formula & symmetry & system & functional & remark & result & experiment \\
\hline
orthorhombic Y$_2$OS$_2$ & Cmc2$_1$ & - & MACE-MPA-0+D3(BJ) (machine-learned potential) & - & volume 19.2 Å³ per atom & Y2OS2 (P21/c): volume 19.20 Å³/atom (293 K, diffraction) \\
scheelite-type LuVO$_4$ & I4$_1$/a & - & DFT-HSE06 & - & lowest optical phonon at the zone centre (negative if imaginary) 110.7 cm⁻¹ & - \\
Cd3Hg3Se2Te4 & Cm & - & PET-MAD-S 1.6 (machine-learned potential) & without LO-TO splitting & highest zone-center phonon 169 cm⁻¹ & - \\
orthorhombic CuGaSTe & I2$_1$2$_1$2$_1$ & - & DFT-r2SCAN & doubtful & mean electronic relative permittivity 9.776; mean lattice thermal conductivity at 300 K 5.466 W/(m K); mean lattice thermal conductivity at 300 K with a single isotope of each element 5.525 W/(m K); long-wavelength refractive index (mean over directions) 3.127 & - \\
tetragonal Ta$_2$NbSb & P4$_2$/mmc & - & PET-MAD-S 1.6 (machine-learned potential) & without LO-TO splitting & highest zone-center phonon 247 cm⁻¹ & - \\
wurtzite InP & P63mc & +1% uniaxial strain along [1-100] & PBEsol+D3 & - & volume 25.5 Å³ per atom & unstrained InP (F-43m): volume 25.27 Å³/atom (diffraction) \\
V5Fe & P4/mmm & - & PBEsol+DMFT & - & calculated band gap 0.00 eV & - \\
hexagonal LuSc$_3$N$_4$ & P-6m2 & - & DFT-PBEsol & doubtful & static dielectric constant 62.2 & - \\
Zr3TiF8 & R3m & - & HSE06+D3 & - & calculated band gap 2.31 eV & - \\
rhombohedral CrSiTe$_3$ & R-3 & +0.8% [1-100] uniaxial strain & r2SCAN+D3(BJ) & - & volume 27.8 Å³ per atom & - \\
scheelite-type CaWO$_4$ & - & biaxial ε$_∥$ = +0.75%, (001) plane & DFT-PBEsol & without LO-TO splitting & highest zone-center phonon 903 cm⁻¹ & unstrained CaWO4 (I41/a): highest zone-centre phonon 911 cm⁻¹ (room-temperature Raman scattering) \\
cubic Lu$_2$PtPd & Fm-3m & - & PET-OMAD-S (machine-learned potential) & - & shear modulus (Hill average) 37.86 GPa; Young's modulus (Hill average) 102.6 GPa; elastic constant C11 162.8 GPa; elastic constant C12 94.99 GPa; elastic constant C44 40.74 GPa; Poisson's ratio (Hill average) 0.355 & - \\